DFT results

Hf2PbCaO6 in Imm2, ε_biax = +3% in the (100) plane, all other strains zero by DFT (PBEsol) → min. optical phonon freq. at Γ (imag. as negative) -57.37 cm^-1, average electronic part of the relative permittivity 5.430, orientationally averaged refractive index in the long-wavelength limit 2.330
calcium titanate-type magnesium aluminate, under uniaxial strain of -0.5% in the [001] direction by MACE-MPA-0 (machine-learned potential) → cell volume per atom 8.8 Å³/atom; vs experiment: unstrained MgAl2O4 (Fd-3m): volume = 9.45 Å³/atom (diffraction)
LuOs2Si2 in I4/mmm by DFT (PBEsol) → D(E) averaged from about 0.4 eV below to about 0.4 eV above EF 0.573 states/eV per atom, highest Γ-point phonon frequency of the simulation cell 473.6 cm^-1
Pd3InSnBi in R3 by DFT (PBEsol) (remark: without LO-TO splitting) → top zone-centre optical mode 193 cm^-1
Zn2Ca2Sb2O in P63/mmc by DFT (PBEsol) → calculated min. direct gap 1.158 eV
InAl5As3P3 in P3m1 by r2SCAN-L → direction-averaged hole mass mh (harmonic mean) 0.336 m_e
CrHf2N in P63/mmc by DFT (PBEsol) (remark: not the ground state) → min. optical phonon freq. at Γ (imag. as negative) 42.36 cm^-1
SnSi5 in P3m1, +1.5% biaxial strain parallel to (0001) by SCAN → strain energy per atom 6.190 meV atom⁻¹, half-trace of the in-plane stress tensor (compression negative) 2.917 GPa
Bi2Fe in Pnnm by optB88-vdW → D(E) averaged from about 0.2 eV below to about 0.2 eV above EF 0.927 states/eV per atom, spin polarization near the Fermi level -42.07 %, maximum spin magnetic moment on a single atom 2.043 μB
Fe2Si in P-3m1, +1.5% shear strain between [0001] and [11-20] by hybrid DFT (HSE06) (remark: doubtful) → strain energy per atom -2.419 meV atom⁻¹, shear stress τ -3.435 GPa
Ga2Mo3TiC2 in P3m1 by r2SCAN+SOC → D(E) averaged from about 0.2 eV below to about 0.2 eV above EF 0.421 states/eV per atom
AlCuNiTa in F-43m by SCAN → E_f -0.34 eV/atom